Calculations on H4InNF4 [I4/mcm, tetragonal] with PBE+D3(BJ) yield a density of 3.194 g cm⁻³, a nearest-neighbor distance averaged over all atoms of 1.553 angstrom, an a-axis length of 5.669 angstrom, a lattice parameter c of 13.52 angstrom and a mean bond length between the In site and its 6 nearest neighbours of 2.092 angstrom. With PBE+D3(BJ), we obtain for TaSbBr [P3m1, trigonal] a density of 9.267 g cm⁻³, a nearest-neighbor distance averaged over all atoms of 2.754 angstrom, an a-axis length of 3.219 angstrom, a lattice parameter c of 7.640 angstrom and a mean bond length between the Br site and its 3 nearest neighbours of 2.655 angstrom. Calculations on AlNbCSi [R3m, rhombohedral] with r²SCAN yield a density of 5.015 g cm⁻³, a nearest-neighbor distance averaged over all atoms of 2.247 angstrom, an a-axis length of 3.042 angstrom, a lattice parameter c of 19.83 angstrom and a mean bond length between the Al site and its 3 nearest neighbours of 2.024 angstrom. With GGA-PBE, we obtain for CdBe4S4Te [R3m, rhombohedral] a density of 3.636 g cm⁻³, a nearest-neighbor distance averaged over all atoms of 2.186 angstrom, an a-axis length of 3.398 angstrom, a lattice parameter c of 55.41 angstrom and a mean bond length between the Be site and its 4 nearest neighbours of 2.119 angstrom. With LDA, we obtain for AgZr2 [I4/mmm, tetragonal] a density of 8.029 g cm⁻³, a nearest-neighbor distance averaged over all atoms of 2.959 angstrom, an a-axis length of 3.179 angstrom, a lattice parameter c of 11.88 angstrom and a mean bond length between the Ag site and its 8 nearest neighbours of 2.959 angstrom. Measurements on it find a = 3.246, c = 12.004 Å (MoSi2 type). Calculations on rhodochrosite (MnCO3) [R-3c] with GGA-PBEsol (remark: not the ground state) yield a density of 3.782 g cm⁻³, a nearest-neighbor distance averaged over all atoms of 1.469 angstrom, an a-axis length of 4.757 angstrom, a lattice parameter c of 15.45 angstrom and a mean bond length between the Mn site and its 6 nearest neighbours of 2.173 angstrom. Experimentally, MnCO3 (R-3c) has a density of 3.7 g/cm³ (rhombohedral, single crystal) and a = 4.775, c = 15.648 Å (single crystal, single-crystal X-ray diffraction). Calculations on Hf3SnO8 [Cmmm] with GGA-PBEsol yield a density of 10.15 g cm⁻³, a nearest-neighbor distance averaged over all atoms of 2.174 angstrom, an a-axis length of 7.173 angstrom, a unit-cell parameter b of 10.08 angstrom, a lattice parameter c of 3.539 angstrom and a mean bond length between the Sn site and its 8 nearest neighbours of 2.188 angstrom. Calculations on ordered NiAl0.75In0.25 [Im-3m, cubic] with GGA-PBEsol yield a density of 7.084 g cm⁻³, a nearest-neighbor distance averaged over all atoms of 2.540 angstrom, an a-axis length of 5.866 angstrom and a mean bond length between the In site and its 8 nearest neighbours of 2.540 angstrom. With GGA-PBEsol, we obtain for CuScF4 [R-3m] a density of 4.422 g cm⁻³, a nearest-neighbor distance averaged over all atoms of 2.119 angstrom, an a-axis length of 3.667 angstrom, a lattice parameter c of 17.85 angstrom and a mean bond length between the Sc site and its 8 nearest neighbours of 2.133 angstrom. With rev-vdW-DF2, we obtain for ScBN2 [P-62m, hexagonal] a density of 3.243 g cm⁻³, a nearest-neighbor distance averaged over all atoms of 1.633 angstrom, an a-axis length of 5.255 angstrom, a lattice parameter c of 5.381 angstrom and a mean bond length between the Sc site and its 3 nearest neighbours of 2.041 angstrom. With GGA-PBEsol, we obtain for Al4Sb3Bi [Cm, monoclinic] a density of 4.730 g cm⁻³, a nearest-neighbor distance averaged over all atoms of 2.678 angstrom, an a-axis length of 14.42 angstrom, a unit-cell parameter b of 8.757 angstrom, a lattice parameter c of 10.46 angstrom and a cell angle beta (conventional cell) of 133.5 °. Calculations on niobium nitride [I4_1md, tetragonal] with GGA-PBEsol yield a density of 8.335 g cm⁻³, a nearest-neighbor distance averaged over all atoms of 2.205 angstrom, an a-axis length of 2.885 angstrom, a lattice parameter c of 10.24 angstrom and a mean bond length between the N site and its 6 nearest neighbours of 2.219 angstrom. As measured, NbN (hexagonal) has a density of 8.4 g/cm³.